- AsI3 (R-3): r2SCAN+D3(BJ) calculated band gap 2.4 eV [measured: band gap = 2.31 eV (90 K, indirect, optical absorption)]
- L12 Pd3Fe (Pm-3m), -1.2% biaxial strain in the (001) plane: DFT-PBEsol calculated band gap 0.0 eV [measured: unstrained Pd3Fe (Pm-3m): band gap = 0 eV (a metal, no gap)]
- beta′-AgMg: r2SCAN+D3(BJ) calculated band gap 0.0 eV [measured: band gap = 0 eV (metallic, no gap)]
- HfO2 (P42/nmc), +1.5% biaxial strain in the (001) plane: HSE06@PBE calculated band gap 6.3 eV [measured: unstrained HfO2 (monoclinic, P21/c): band gap = 5.8 eV]
- B1 ClLi, (111)-plane biaxial strain: +3%: DFT-HSE06 calculated band gap 7.4 eV [measured: unstrained ClLi (Fm-3m): band gap = 9.4 eV]
- Hg3MgS6Zn2 (P3m1): WC calculated band gap 0.2 eV
- Nb2Pt3SSe9 (P3m1): rVV10 calculated band gap 0.0 eV
- Sn2ScTaO6 (P4/mmm): mBJ calculated band gap 2.4 eV
- CoFe (Cmmm), +1% uniaxial strain along [001], other dimensions held: vdW-DF calculated band gap 0.0 eV [measured: unstrained CoFe (phase not stated): band gap = 0 eV (metallic, no gap)]
- MgZn3O4 (P-4m2), +3% uniaxial strain along [110]: PBE0+D3(BJ) calculated band gap 3.6 eV [measured: Mg0.25Zn0.75O (alloy, wurtzite, P63mc): band gap = 3.8 eV (film, 300 K, optical absorption)]
- ordered Al0.5In0.5GaO3 (P-3m1): rSCAN calculated band gap 2.8 eV
- α-Ge3N4: HSE06@PBE calculated band gap 3.7 eV
- Bi2GeSb2Te7 (P3m1), (0001)-plane biaxial strain: -3%: DFT-r2SCAN calculated band gap 0.2 eV
- BrNZn2, free-standing 2D crystal, ε_biax = -1% in plane: DFT-PBEsol calculated band gap 0.6 eV
- Ti2CdSi (Pmmm), +5.4% shear strain between [010] and [100]: DFT-PBEsol calculated band gap 0.0 eV
- ordered CuAl0.5Ga0.5S2 (P-3m1): DFT-PBE calculated band gap 0.9 eV